Computed values

Cs2RbBiF6 [Fm-3m], (001) in-plane biaxial strain of +1.6% / DFT (r2SCAN) / density: 4.618 g/cm³ / mean distance to the nearest neighbour: 2.546 Å / shortest distance from Cs to its first shell of neighbours: 3.495 Å / longest distance from Cs to its first shell of neighbours: 3.529 Å / strain normal to the (001) plane: -0.482 %
Mg2NiV2O8 [Cmce] / PBE+U / formation energy: -2.48 eV per atom
MoSe2, two-dimensional (2D) nanosheet / GFN1-xTB (tight binding) / lowest optical phonon at the zone centre (negative if imaginary): 140.4 cm⁻¹
Ni2CuSn [Fm-3m], +2.4% uniaxial strain along [111], other dimensions held / WC / density of states within about 0.2 eV of the Fermi level: 0.584 states/eV per atom / mean Fermi velocity: 5.839 10⁵ m/s
HgGaTe2 [R-3m] / PET-OMat-S (machine-learned potential) / formation energy: -0.11 eV per atom
phosgenite-type Pb2CO3Br2 / DFT (r2SCAN) / mean electron effective mass: 0.53 electron masses
Sc3AlIn2N6 [P31m] / DFT (r2SCAN) / volume: 13.9 Å³ per atom
IrPt7Si8 [Pm] / DFT (PBE) / density of states within about 0.4 eV of the Fermi level: 0.241 states/eV per atom
Mo4S7Se [Cm] / WC (remark: doubtful) / mean electron effective mass: 0.56 electron masses
Sc2GeHfO7 [Cm] / MACE-MPA-0 (machine-learned potential) / lowest optical phonon at the zone centre (negative if imaginary): 87.80 cm⁻¹
GeBi2Sb2Se7 [P3m1] / rVV10 (remark: without LO-TO splitting) / highest zone-center phonon frequency: 186 cm⁻¹
TiRh2Al [P4/mmm] / DFT (PBEsol) / density of states within about 0.2 eV of the Fermi level: 0.836 states/eV per atom / mean Fermi velocity: 2.930 10⁵ m/s
HfZrF8 [P2] / HSE06@PBE / calculated smallest direct gap: 8.471 eV
Mo3ReS8 [Pmm2], +1.5% uniaxial strain along [010] / PBE+D3(BJ) / density of states within about 0.4 eV of the Fermi level: 0.239 states/eV per atom
Bi [Pmma] / DFT (PBEsol) / lattice constant a: 6.342 Å / lattice constant b: 3.221 Å / lattice constant c: 3.255 Å / density: 10.44 g/cm³ / mean distance to the nearest neighbour: 3.216 Å [experimental value: Bi (rhombohedral, R-3m): density = 9.8 g/cm³ (298 K)]
TiSiO4 [F-43m] / DFT (PBE) / Poisson's ratio (Hill average): 0.392 / longitudinal speed of sound in a polycrystal: 8.856 km/s / transverse speed of sound in a polycrystal: 3.732 km/s / elastic Debye temperature: 456.4 K
alpha-quartz SiO2 [P3_221], (0001) in-plane biaxial strain of +0.5% / DFT (r2SCAN) / lattice constant a: 4.949 Å / lattice constant c: 5.414 Å / density: 2.606 g/cm³ / mean distance to the nearest neighbour: 1.613 Å / shortest distance from O to its first shell of neighbours: 1.613 Å / longest distance from O to its first shell of neighbours: 1.617 Å [experimental value: unstrained SiO2 (α-quartz, P3121): a = 4.91, c = 5.4 Å; unstrained SiO2 (β-quartz (low-temperature, trigonal), P3121): density = 2.65 g/cm³ (298 K)]
VO2(R), (001) in-plane biaxial strain of +2% / MACE-MPA-0 (machine-learned potential) / energy relative to the unstrained cell: 5.134 meV/atom / mean in-plane stress, positive in tension: 3.021 GPa
Mn3Cu3ZnAl5 [P4mm], uniaxially strained by +1.6% along [100] / DFT (PBEsol) / volume: 12.8 Å³ per atom
Sr2Hf2Pb2Bi [Cc] / PET-OMAD-S (machine-learned potential) / lowest optical phonon at the zone centre (negative if imaginary): 30.57 cm⁻¹
BaSrMn3F10 [C2/m] / PBE+U / lattice constant a: 18.98 Å / lattice constant b: 6.300 Å / lattice constant c: 7.949 Å / β of the conventional cell: 109.4 °
InGa2Al3N6 [Cm] / HSE06@PBE / calculated band gap: 3.13 eV
B3 AlAs / MACE-MPA-0 (machine-learned potential) / volume: 23.4 Å³ per atom [experimental value: volume = 22.67 Å³/atom (diffraction)]
SrTiO3 [Pm-3m], on the lattice of SrMnO3 / DFT (PBEsol) / mean distance to the nearest neighbour: 2.052 Å / mean distance from the Ti site to its 6 nearest neighbours: 1.895 Å
α-NaAlH4, (001) in-plane biaxial strain of -1.5% / PBE+D3 / volume: 10.9 Å³ per atom [experimental value: unstrained NaAlH4 (I41/a): volume = 11.92 Å³/atom (diffraction)]
L10 PtMn, optimized at 10 GPa from an initial P4/mmm cell / LAK (remark: doubtful: it includes the strain energy of another functional's geometry) / enthalpy relative to the CsCl type structure: -11.64 meV/atom
SnSiO4 [Cmmm], +2.4% biaxial strain in the (001) plane / PET-OMAD-S (machine-learned potential) (remark: without LO-TO splitting) / highest zone-center phonon frequency: 776 cm⁻¹
Ta3SbO10 [Pm] / HSE06@PBE / calculated smallest direct gap: 3.910 eV
rutile-type FeF2 / DFT (PBE) (remark: without LO-TO splitting) / highest zone-center phonon frequency: 460 cm⁻¹ [experimental value: highest zone-centre phonon = 494 cm⁻¹ (Raman)]
Sc2AlGa3N6 [Pm] / MACE-MPA-0 (machine-learned potential) / lowest optical phonon at the zone centre (negative if imaginary): 63.76 cm⁻¹
rock-salt InAs [Fm-3m] / DFT (PBE) / density of states within about 0.2 eV of the Fermi level: 0.608 states/eV per atom / mean Fermi velocity: 7.958 10⁵ m/s / shear modulus (Hill average): 24.47 GPa / Young's modulus (Hill average): 64.79 GPa / elastic constant C11: 123.7 GPa / elastic constant C12: 30.10 GPa [experimental value: InAs (F-43m): shear modulus = 30.5 GPa (isotropic average), Young's modulus = 76 GPa (polycrystal)]
NiIn2O4 spinel / DFT (PBEsol) / formation energy: -1.24 eV per atom